How well do first-principles methods describe TmMnGe (Pnma)?

Volume. Experiment gives 18.95 Å³/atom (diffraction). Calculations give 19.14 Å³/atom with r²SCAN and 18.68 Å³/atom with GGA-PBE.